Crystal  Symmetry  Case  observed  Method  Remark  Result
MoSi2-type Au$_2$Al  -  (001) in-plane biaxial strain of -1%  -  EAM (force field)  without LO-TO splitting  highest-frequency Γ mode without LO–TO splitting 220 cm^-1
cubic RuAl$_3$  No. 223  -  -  DFT-HSE06  -  density of electronic states g(E) within roughly 0.2 eV on either side of the Fermi level 0.253 states/eV per atom
cubic MgRuIrGe  No. 216  -  -  DFT-r2SCAN  -  ρ(300 K) 3.9 micro-ohm cm
triclinic Cs$_2$Hg$_3$Ti$_2$S$_8$  No. 2  -  -  DFT-HSE06  -  theoretical density 4.516 g/cm³; avg. NN distance r$_{NN}$ 2.477 Å; cell parameter a 6.647 Å; b lattice parameter 8.007 Å; c 9.299 Å; mean distance d$_{avg}$ of the 4 nearest atoms from the Ti site 2.267 Å
WMoIrPt  Pmmm  -  -  SevenNet-l3i5 (machine-learned potential)  -  G$_{VRH}$ 103.7 GPa; polycrystalline Young's modulus (Hill) 279.8 GPa; Poisson's ratio ν$_H$ in the Hill approximation 0.349; longitudinal sound velocity v$_l$ (polycrystalline) 4.976 km/s; aggregate shear-wave velocity V$_S$ 2.398 km/s; Debye temperature from elastic constants 322.9 K
trigonal Cd$_3$Se$_2$Te  No. 156  under biaxial strain of +3% in the (0001) plane, other dimensions fixed  -  rSCAN  -  calculated E$_g$ 0.51 eV
cubic Ta$_3$W  No. 223  -  -  WC  -  density of electronic states g(E) within roughly 0.2 eV on either side of the Fermi level 1.183 states/eV per atom
monoclinic Sr$_2$Sc$_2$O$_5$  No. 12  under an applied pressure of 2.5 GPa  -  rigid-ion Morse (force field)  -  mean atomic volume 13.8 Å^3/atom
tetragonal In$_2$AlP$_2$As  No. 119  -  -  DFT-r2SCAN  -  electron band mass 0.11 m₀
tetragonal Cs$_2$BiOF$_5$  No. 107  -  -  HSE06+BSE  -  binding energy of the lowest Q = 0 exciton 3.343 eV
rhombohedral ordered GaP$_{0.2}$Sb$_{0.8}$  No. 160  cell parameters taken from In$_5$PSb$_4$  -  DFT-HSE06  -  calculated E$_g$ 0.00 eV
monoclinic CuCdInS$_3$  No. 8  -  -  PET-OMAD-S (machine-learned potential)  without LO-TO splitting  highest-frequency Γ mode without LO–TO splitting 326 cm^-1
hexagonal SrAuSb  No. 194  -  volume 27.40 Å³/atom (diffraction)  PET-OMat-S (machine-learned potential)  -  mean atomic volume 29.0 Å^3/atom
tetragonal Rb$_2$MgGeTe$_4$  No. 121  (100) in-plane biaxial strain of +1.6%  -  B3LYP  -  calculated E$_g$ 1.98 eV
tetragonal MgRh$_2$Al  No. 123  -  -  mBEEF  -  ΔE$_f$ -1.01 eV/atom
TiAu2  I4/mmm  +2.4% biaxial strain in the (100) plane  -  DFT (LDA)  -  magnetic moment per atom 0.10 μB per atom